| Formula | Space group | Case | Theory | Remark | Result | experiment |
|---|---|---|---|---|---|---|
| MgKF3 fluoroperovskite | - | +1% biaxial (110) strain at constant perpendicular cell length | HSE06@PBE | - | theoretical direct gap Eg,dir 9.308 eV | - |
| orthorhombic GaIn3P2As2 | Pmm2 | - | GW (G₀W₀@PBE) | - | theoretical direct gap Eg,dir 0.702 eV | - |
| rhombohedral Na7Pt4Sb | R3 | - | WC | - | electronic density of states near the Fermi level (within about 0.4 eV) 0.321 states/eV per atom | - |
| WTi3Si2Ge2 | Pm | -3.6% biaxial strain in the (001) plane | DFT (PBEsol) | - | theoretical band gap Eg 0.0 eV | - |
| InGaO3 | R-3 | at 16 GPa | DFT (PBEsol) | - | a 5.141 Å; c 13.64 Å; ρ 7.420 g/cc; avg. NN distance rNN 1.940 Å; min. Ga–1NN distance 1.910 Å; largest Ga–ligand distance in the first coordination shell 2.027 Å | - |
| GaAl2Bi3 | P3m1 | - | LDA (VWN) | doubtful | electronic density of states near the Fermi level (within about 0.2 eV) 0.034 states/eV per atom | - |
| monoclinic NbTiN2 | C2/m | -1% (001) biaxial strain | DFT (PBEsol) | - | a 13.10 Å; b 2.994 Å; c 6.146 Å; ρ 7.149 g/cc; avg. NN distance rNN 2.100 Å; min. Ti–1NN distance 2.074 Å | - |
| tetragonal SnTiSr2O6 | I4/m | [001] axis strained uniaxially by +1% | DFT (PBE) | - | a 5.638 Å; c 8.198 Å; ρ 5.579 g/cc; avg. NN distance rNN 2.120 Å; min. Ti–1NN distance 1.972 Å; largest Ti–ligand distance in the first coordination shell 2.000 Å | - |
| trigonal Mg2CaAs2 | P-3m1 | - | HSE06@PBE | - | theoretical band gap Eg 1.9 eV | - |
| tetragonal RhIr | P4/mmm | - | DFT (PBE) | - | electronic density of states near the Fermi level (within about 0.4 eV) 1.220 states/eV per atom; ΔE relative to the Pmmm configuration 0.952 meV/atom | - |
| orthorhombic HgCdSe2 | Pmn21 | - | DFT (PBE) | - | cell volume per atom 30 A^3/atom | - |
| trigonal AlGaSeS | P3m1 | +1.2% (0001) biaxial strain | PBE+D3(BJ) | - | perpendicular strain ε⊥ along the (0001) normal -0.646 % | - |
| GaSBr | - | sheet, -0.5% biaxial strain in its plane | DFT (PBEsol) | - | IP 6.2 eV | - |
| Sc2In2Al3N7 | R3m | -2% biaxial strain in the (0001) plane | CHGNet 0.3.0 (machine-learned potential) | - | cell volume per atom 10 A^3/atom | - |
| orthorhombic Cu3Ni | Cmmm | - | DFT (PBE) | - | electronic density of states near the Fermi level (within about 0.2 eV) 0.514 states/eV per atom; mean Fermi velocity ⟨vF⟩ 4.826 10⁵ m/s | - |
| α-GaN | - | - | CHGNet 0.3.0 (machine-learned potential) | - | cell volume per atom 12 A^3/atom | volume 11.52 Å³/atom (diffraction) |
| monoclinic ScY3Si6N8O6 | Cm | +1% uniaxial deformation along [100], cell otherwise fixed | DFT (PBEsol) | - | avg. NN distance rNN 1.786 Å; min. Y–1NN distance 2.338 Å; largest Y–ligand distance in the first coordination shell 2.915 Å | - |
| rhombohedral TiMgO3 | R3m | - | DFT (PBEsol) | - | lowest optical-branch frequency at the BZ center (negative for an imaginary mode) -109.6 cm⁻¹ | - |
| rhombohedral Al2Cu2Pt | R3m | - | SevenNet-l3i5 (machine-learned potential) | - | elastic stiffness c44 48.76 GPa; ν_VRH 0.354; longitudinal sound velocity vl (polycrystalline) 4.911 km/s; polycrystalline transverse sound velocity 2.336 km/s; Debye temperature from elastic wave velocities 324.0 K | - |
| tetragonal Al2Hf3Ca3C2 | P-4m2 | [110] axis strained uniaxially by +1% | RPBE | - | cell volume per atom 21 A^3/atom | - |
| tetragonal Al2SbAs | P-4m2 | - | PBE+D3(BJ) | - | E_form -0.2 eV/atom | - |
| BiSc3Se3Te3 | - | sheet | rSCAN | - | E_form -1.3 eV/atom | - |
| rhombohedral Ge2SeTe | R-3m | - | DFT-LDA | - | cell volume per atom 23 A^3/atom | - |
| hexagonal MoTiN2 | P-6m2 | with the lattice vectors of HfMoN2 | DFT (PBE) | - | electronic density of states near the Fermi level (within about 0.2 eV) 0.702 states/eV per atom; mean Fermi velocity ⟨vF⟩ 2.251 10⁵ m/s; Drude ħω_p (rms average over x, y and z) 3.339 eV; unscreened plasma energy in the basal plane 3.515 eV; bare c-axis plasma frequency ωp,c 2.956 eV; orientation-averaged ρλ product 10.35 10⁻¹⁶ Ω m² | - |